Benchmark for TlCuSe (P4/nmm)

Lattice constant a. Calculations give 4.021 Å with r2SCAN+rVV10. In the lab it is 4.087 Å (X-ray diffraction).